First-principles data

SevenNet-l3i5+D3(BJ) (machine-learned potential) gives ordered Hg0.5Zn0.5S [R3m] a volume of 22.6 Å3/atom.

DFT-PBE gives Hf2PtNiGe2 [P-4m2] (+2% biaxial strain in the (001) plane) a volume of 18.6 Å3/atom.

MACE-MPA-0 (machine-learned potential) predicts that BaSrHf2O6 [P4/mmm] has a volume of 14.5 Å3/atom.

DFT (r2SCAN) gives MoFe2Al [I4/mmm] ((001)-plane biaxial strain: -3%) a volume of 12.7 Å3/atom.

PET-MAD-S 1.6 (machine-learned potential) predicts that PbBiGaTe4 [I-4m2] has a volume of 34.7 Å3/atom.

DFT-PBE gives Hg2AsF [P-6m2] (-1.5% biaxial strain in the (0001) plane) a volume of 24.1 Å3/atom.

MACE-MPA-0+D3(BJ) (machine-learned potential) predicts that BaBrI [F-43m] (under 8 GPa) has a volume of 34.8 Å3/atom.

PW91 gives tetragonal perovskite barium metatitanate a volume of 13.3 Å3/atom. In the lab, it shows a volume of 12.86 Å³/atom (diffraction).

SevenNet-l3i5 (machine-learned potential) predicts that MnCoPd3Pt3 [Pmm2] has a volume of 15.0 Å3/atom.

rev-vdW-DF2 gives SnWS2Se2 [P3m1] a volume of 21.9 Å3/atom.

DFT (LDA) predicts that Ag2In2Si [Cm] (at 8 GPa) has a volume of 17.4 Å3/atom.

PET-MAD-S 1.6 (machine-learned potential) predicts that CaSrBi [Imm2] has a volume of 36.2 Å3/atom.

DFT (LDA) gives LuTaO4 (lutetium orthotantalate) [P-4m2] a volume of 10.7 Å3/atom. Experimentally, LuTaO4 (P2/c) has a volume of 11.92 Å³/atom (diffraction).

SevenNet-0 (machine-learned potential) predicts that Li3CuO3 [P42/mnm] has a volume of 10.0 Å3/atom.

PET-OMat-S (machine-learned potential) predicts that ordered Sn0.5Si0.5O2 [C2] (ε_[100] = -1%, uniaxial) has a volume of 18.6 Å3/atom.

spline MEAM (force field) predicts that open-framework elemental silicon (Si24) ((100)-plane biaxial strain: +3%) has a volume of 21.9 Å3/atom. Experiment gives unstrained Si (Fd-3m) a volume of 20.02 Å³/atom (298 K, diffraction).

DFT (LDA) predicts that BaO (baria) [P4/nmm] has a volume of 18.9 Å3/atom.

PET-OMAD-S (machine-learned potential) gives HfTaNb4N6 [Pm] (-2.4% uniaxial strain along [010]) a volume of 10.5 Å3/atom.

PET-MAD-S 1.6 (machine-learned potential) predicts that V2CoNiSi8 [R3m] ((0001)-plane biaxial strain: +2%) has a volume of 14.2 Å3/atom.

DFT-PBEsol gives Lu2GaAlO6 [Cm] a volume of 11.7 Å3/atom.

DFT-PBE gives TiSi (titanium monosilicide) [Cmmm] (ε_[001] = -2.4%, uniaxial) a volume of 14.6 Å3/atom.

DFT-PBEsol predicts that ZnSiSb2 [R3m] has a volume of 27.4 Å3/atom.

DFT-PBE predicts that cubic strontium tin oxide has a volume of 13.9 Å3/atom. Experimentally, SrSnO3 (Pnma) has a volume of 13.13 Å³/atom (diffraction).

DFT-PBEsol predicts that SnGeSi [P3m1] (ε_[11-20] = -2%, uniaxial) has a volume of 25.3 Å3/atom.

DFT (LDA) predicts that Sb2TiAlO6 [Pmm2] (remark: doubtful: it relaxed to a cell whose proportions differ from the given one's by over 8%) has a volume of 11.5 Å3/atom.

SevenNet-l3i5 (machine-learned potential) gives ordered W0.5Mo0.5N [Imm2] a volume of 10.2 Å3/atom.

PBE+D3(BJ) gives ZrReS3Te [P3m1] a volume of 20.8 Å3/atom.

SevenNet-l3i5 (machine-learned potential) predicts that Mg3InAlO6 [R3m] has a volume of 11.8 Å3/atom.

PBE+U gives 2H-silver cobaltite [P63/mmc] ((0001)-plane biaxial strain: +1.5%) a volume of 11.4 Å3/atom.

DFT (r2SCAN) predicts that TiVSi2 [Pmm2] has a volume of 13.9 Å3/atom.

DFT (LDA) predicts that PbMgSSe [P4/mmm] has a volume of 22.8 Å3/atom.

DFT (LDA) predicts that half-Heusler LuNiSb [F-43m] has a volume of 18.9 Å3/atom. When it is measured, the volume is 20.04 Å³/atom (diffraction).